Simulation summary

Q: What does r2SCAN+rVV10 give for a sheet of monoclinic molybdenum ditelluride (No. 11) (2-layer)?
A: The work function φ is 4.72 eV.
As measured, MoTe2 (1T' (monoclinic), P21/m) has a work function of 4.5 eV (film, UPS).

Task: estimate the r²SCAN result for a neutral native Y interstitial in tetragonal Y2PtZn (No. 123) (32-atom supercell).
Answer: N(E) within ~0.4 eV of E_F 0.594 states/eV per atom

Task: estimate the PBE+D3(BJ) result for a sheet of monoclinic NaGeI3 (No. 11) (number of layers: 1).
Answer: formation energy per atom -0.84 eV per atom

Task: estimate the PBE result for hexagonal ordered Hf0.5Zr0.5N (11-20) (No. 187) (slab thickness = 6.3 Å).
Answer: surface energy 2.39 J/m2